First-principles data

1. ordered Zr0.5Hf0.5Si2 (F222): PET-OMat-S (machine-learned potential) cell volume per atom 16.5 Å³ per atom
2. TaNb5N6 (P3m1): DFT (r2SCAN) density of electronic states g(E) within roughly 0.4 eV on either side of the Fermi level 0.287 states/eV per atom
3. HfWO4 (Pc), +0.8% isotropic strain within the (010) plane: DFT (PBE) longest Hf bond length in the first coordination shell 2.194 angstrom, out-of-plane strain ε_⊥ for the (010) orientation -0.730 %
4. bismuth-V: DFT (r2SCAN) density of electronic states g(E) within roughly 0.2 eV on either side of the Fermi level 0.637 states/eV per atom, mean Fermi velocity ⟨v_F⟩ 13.88 10⁵ m/s
5. PbSb2O6-type calcium metaantimonate (P-31m): DFT (PBEsol) lattice parameter along the a axis 5.270 angstrom, c-axis length 5.025 angstrom, calculated density 5.215 g/cm3, average nearest-neighbour interatomic distance 2.048 angstrom [expt.: a = 5.241, c = 5.022 Å]
6. MoZrTaS6, sheet, on the lattice of MoZrTaSe6: DFT (r2SCAN) largest local spin magnetic moment μ_spin 2.013 μB
7. CuGaBr4 (C2/m): hybrid DFT (HSE06) calculated VBM–CBM gap 1.66 eV
8. In6P5Sb (Cm), under uniaxial strain of +1% in the [100] direction, other dimensions fixed: DFT (PBEsol) energy relative to the unstrained structure 0.757 meV atom⁻¹, uniaxial stress (+ tensile, − compressive) 0.897 GPa